crystal & symmetry & theory & modulus of elasticity in shear [GPa] & Young's modulus E [GPa] & experiment \\
\hline
Sr4Al6O12Te & I-43m & DFT (r2SCAN) & 39 & 101 & - \\
monoclinic LuSc$_3$Mn$_4$Si$_4$ & Pm & DFT (r2SCAN) & 71 & 169 & - \\
hexagonal Ca$_3$SbBO$_3$ & P6$_3$/mmc & r2SCAN+rVV10 & 47 & 115 & - \\
inverse Heusler Mn2CoSi & F-43m & DFT (r2SCAN) & 117 & 284 & - \\
Dy4NiHg & F-43m & DFT (r2SCAN) & 28 & 74 & - \\
monoclinic Sn$_5$Se$_6$ & C2/m & r2SCAN+rVV10 & 22 & 56 & - \\
orthorhombic Hf$_2$Ni$_3$Al$_5$ & Cmc2$_1$ & DFT (r2SCAN) & 74 & 190 & - \\
monoclinic ZnAl$_2$Se$_2$S$_2$ & C2 & DFT (r2SCAN) & 29 & 73 & - \\
hexagonal RuIr & P$\bar{6}$m2 & DFT (r2SCAN) & 176.1 & 455 & - \\
triclinic CsSnSeS$_2$ & P$\bar{1}$ & r2SCAN+rVV10 & 10 & 25 & - \\
orthorhombic CaFeO$_3$ & Pnma & DFT (r2SCAN) & 90.3 & 232 & - \\
NiPtSi2 & P21/m & DFT (r2SCAN) & 86 & 225 & - \\
monoclinic Cu$_2$Au$_5$ & C2/c & DFT (r2SCAN) & 22 & 64 & - \\
trigonal Ti$_3$CN$_2$ & P$\bar{3}$m1 & DFT (r2SCAN) & 206 & 499 & - \\
rhombohedral NaCeSe$_2$ & R$\bar{3}$m & r2SCAN+rVV10 & 24 & 60 & - \\
chalcopyrite MgSiN$_2$ & - & DFT (r2SCAN) & 107 & 269 & MgSiN2 (Pna21): shear modulus = 113 GPa (powder), Young's modulus = 281 GPa (ceramic) \\
orthorhombic Al$_2$SnO$_4$ & Ama2 & DFT (r2SCAN) & 35 & 90 & - \\
orthorhombic K$_2$ZrO$_3$ & Pnma & DFT (r2SCAN) & 25 & 65 & - \\
trigonal CaCd$_2$P$_2$ & P$\bar{3}$m1 & DFT (r2SCAN) & 38 & 95 & - \\
WOsBe & Ima2 & DFT (r2SCAN) & 176 & 445 & - \\
tetragonal Ta$_2$Co & I4/mcm & DFT (r2SCAN) & 82 & 221 & - \\
hexagonal Zr$_3$Ti$_2$Si$_3$ & P6$_3$/mcm & DFT (r2SCAN) & 97 & 236 & - \\
AlGeTe & R-3m & r2SCAN+rVV10 & 21 & 52 & - \\
LiBeSb & P63mc & DFT (r2SCAN) & 51 & 118 & - \\
hexagonal ZnTi$_3$N$_2$ & P6$_3$/mmc & DFT (r2SCAN) & 118 & 289 & - \\
HfNi2B2 & I4/mmm & DFT (r2SCAN) & 158 & 392 & - \\
CuIn3P2S2 & P-4m2 & DFT (r2SCAN) & 30 & 78 & - \\
tetragonal HfNb$_2$H$_4$ & I4$_1$/a & DFT (r2SCAN) & 62 & 166 & - \\
zinc-blende CdSe & F$\bar{4}$3m & r2SCAN+rVV10 & 14.4 & 39.8 & CdSe (F-43m): Young's modulus = 53 GPa (film, on GaSb (211)B substrate, nanoindentation); CdSe (P63mc): shear modulus = 15 GPa (polycrystal, 298 K) \\
orthorhombic CrO(PO$_4$) & Pnma & r2SCAN+U+rVV10 & 38 & 91 & - \\
GdVO3 & Pnma & r2SCAN+U & 90 & 234 & - \\
tetragonal ErNbSi & I4/mmm & DFT (r2SCAN) & 40 & 108 & - \\